When GaFe$_3$H (Pm$\bar{3}$m) is calculated with PBE, the E$_f$ is -0.11 eV atom⁻¹. When Mg$_2$YbEr (P4/mmm) is calculated with PBEsol, the mean linear thermal expansion coefficient at room temperature (full QHA, PBEsol) is 18.2 10⁻⁶/K, the proportion of the positive thermal expansion contribution cancelled by negative-Grüneisen phonons at room temperature in PBEsol is 0.0 % and the (∂T/∂P)_S at room temperature from PBEsol is 9.9 K/GPa. When lithium hydrosulfide (Ama2) is calculated with r²SCAN+rVV10, the cell volume per atom is 15.4 A^3/atom. Measurements on it find a volume of 15.90 Å³/atom (diffraction). When BiBr3 (P21/c) is calculated with r²SCAN+D4, the minimum splitting between the top two valence bands near the VBM is 0.00 eV, the hole effective mass in the lightest direction is 2.45 m0, the highest hole effective mass in any crystal direction is 12.13 m0, the vertical energy spacing from the valence band edge to the next band below is 0.10 eV, the larger of the average electron and hole effective masses is 3.54 m0 and the ratio of the larger to the smaller of the average electron and hole effective masses is 5.02. We ran r²SCAN+rVV10 on Ta$_2$Se (P4/nmm) and found that its E$_f$ is -0.54 eV atom⁻¹. We ran r²SCAN, for the best-conducting or the mean polarisation on NiKSe$_2$ (R$\bar{3}$m) and found that its lowest plasmon energy (best-conducting or mean polarization) is 3.10 eV. We ran PBEsol on InPt$_2$Mg (Fm$\bar{3}$m) and found that its magnetization M is 0.00 μB/atom. We ran r²SCAN on NbTiInO$_6$ (P4$_2$) (remark: without LO-TO splitting) and found that its highest phonon wavenumber at q = 0 (without LO–TO splitting) is 827 cm⁻¹. When AlIrLaSi (Cmcm) is calculated with r²SCAN, the cell volume per atom is 20.1 A^3/atom. We ran at 0 K, r²SCAN+rVV10 on hexagonal BaBr2 (P-62m) and found that its largest component of the clamped Pockels tensor is 0.41 pm/V, its constant-strain EO figure of merit n³r in the most favorable direction is 2.7 pm/V and its maximum clamped n³r/ε (ε along the applied field) is 0.29 pm/V. When BiCaNaSe$_3$ (Cm) (gap: HSE06, wavelength: 1550, thickness: 500) is calculated with r²SCAN+rVV10 with independent particles and HSE06's gap, at long wavelengths, the long-wavelength refractive index (IPA) is 2.98 and the IPA birefringence Δn(0) in the static limit is 0.413. We ran r²SCAN on CaPd2P2 (I4/mmm) and found that its calculated density is 6.28 g/cm³, its ΔE vs. competing phases is -10 meV/atom, its cohesive energy of the solid is 4.34 eV atom⁻¹ and its D(E$_F$) is 0.35 per eV per atom. When GeSiAs$_2$Se$_2$ (Pnna) is calculated with r²SCAN+rVV10, the calculated density is 4.50 g/cm³, the ΔE vs. competing phases is 22 meV/atom and the cohesive energy of the solid is 3.66 eV atom⁻¹. When germanium dibromide (P$\bar{3}$) is calculated with r²SCAN+rVV10, the frequency of the lowest-lying optical mode is 20 cm⁻¹ and the highest zone-centre phonon wavenumber with the longitudinal-optical (LO) correction is 227 cm⁻¹. When SnHgBa (P6$_3$/mmc) is calculated with r²SCAN, the quasi-static Q$_{LSPR}$ (−ε$_1$/ε$_2$) at 532 nm is 0.03, the reflectance (532 nm) is 42 %, the light transmittance τ$_v$ of a layer of thickness 10 nm under daylight illumination is 38 % and the reflectance difference between polarizations at 532 nm is 22 points. When strontium metaantimonate (C2/m) is calculated with HSE06, the E$_f$ is -1.79 eV atom⁻¹. We ran r²SCAN+rVV10 on Cd$_3$LaRbSe$_5$ (P3m1) and found that its electron effective mass for density of states calculations is 0.20 m0, its minimum directional electron effective mass is 0.16 m0, its maximum directional electron effective mass is 0.38 m0, its energy of the next band above the CBM at the same k-point, relative to the CBM is 0.84 eV, its DOS effective mass m$_d$* for holes is 1.95 m0 and its hole effective mass in the lightest direction is 0.93 m0. When NiMgAs (Pnma) (substrate: KTaO3(001)) is calculated with r²SCAN, the misfit strain for the best simple lattice match to KTaO$_3$(001) is 2.2 % and the MCIA on KTaO$_3$(001) (mismatch ≤ 2%) is 96 Å². We ran r²SCAN, of the electrons alone, at long wavelengths on PdNa$_2$F$_6$ (P321) and found that its refractive index n is 1.504 and its n$_{max}$ − n$_{min}$ is 0.033. We ran r²SCAN on MgInCN$_3$ (R3m) and found that its calculated density is 4.59 g/cm³ and its cohesive energy of the solid is 4.75 eV atom⁻¹. We ran r²SCAN on HgSi$_2$O$_4$ (Imma) and found that its minimum vertical separation between the two highest valence bands near the VBM is 2.62 eV and its minimum CB to CB+1 separation ΔE$_{min}$ around the CBM is 0.89 eV. When TlBi4F (P-3m1) is calculated with a learned potential, harmonic, on a structure that the potential relaxed and DFT didn't, the lowest zone-center optical phonon frequency (MLIP, imaginary shown as negative) is 14 cm⁻¹, the ω$_{max}$(Γ) (MLIP, no LO-TO splitting) is 252 cm⁻¹, the phonon ω$_{min}$ over cell-doubling q (ML potential, < 0 if imaginary) is 7 cm⁻¹, the largest imaginary phonon frequency from a machine-learning potential (given as negative, 0 if none) is -21 cm⁻¹ and the upper limit of the phonon spectrum predicted by an ML potential is 279 cm⁻¹. When ThMn2Si2 (I4/mmm) is calculated with r²SCAN, the calculated density is 7.49 g/cm³, the ΔE vs. competing phases is -105 meV/atom, the cohesive energy of the solid is 4.98 eV atom⁻¹ and the D(E$_F$) is 0.36 per eV per atom. When Bi$_2$C$_3$N$_6$ (R$\bar{3}$c) is calculated with HSE06, the calculated E$_{gap}$ is 2.87 eV. When LaInO2 (R-3m) is calculated with r²SCAN, the cell volume per atom is 19.2 A^3/atom. When LiNbO3-type magnesium titanate is calculated with r²SCAN, the high-frequency dielectric constant is 4.69, the minimum optical phonon frequency at q = 0 is 250 cm⁻¹ and the highest zone-centre phonon wavenumber with the longitudinal-optical (LO) correction is 834 cm⁻¹. When LiSAF (LiSAF) is calculated with r²SCAN, the calculated density is 3.43 g/cm³, the ΔE vs. competing phases is -2 meV/atom and the cohesive energy of the solid is 5.23 eV atom⁻¹. In the lab, LiSrAlF6 (P-31c) shows a density of 3.45 g/cm³ (trigonal, 300 K). We ran HSE06 with spin-orbit coupling on ordered SnSe$_{0.5}$S$_{0.5}$ (Pmc2$_1$) and found that its calculated E$_{gap}$ is 0.87 eV. When Sr$_8$H$_8$I$_5$Br$_3$ (P4mm) is calculated with r²SCAN+rVV10, the calculated density is 4.52 g/cm³, the ΔE vs. competing phases is 3 meV/atom and the cohesive energy of the solid is 3.39 eV atom⁻¹. We ran r²SCAN on B2 MgLu (Pm$\bar{3}$m) and found that its calculated E$_{gap}$ is 0.00 eV. We ran HSE06 on indium(III) telluride (Pmmn) and found that its calculated minimum direct band gap is 1.24 eV. When In2Te3 (F-43m) is measured, the smallest direct gap is 1.14 eV (298 K). We ran r²SCAN+rVV10 on BiMg$_2$I (R$\bar{3}$m) and found that its calculated E$_{gap}$ is 1.17 eV.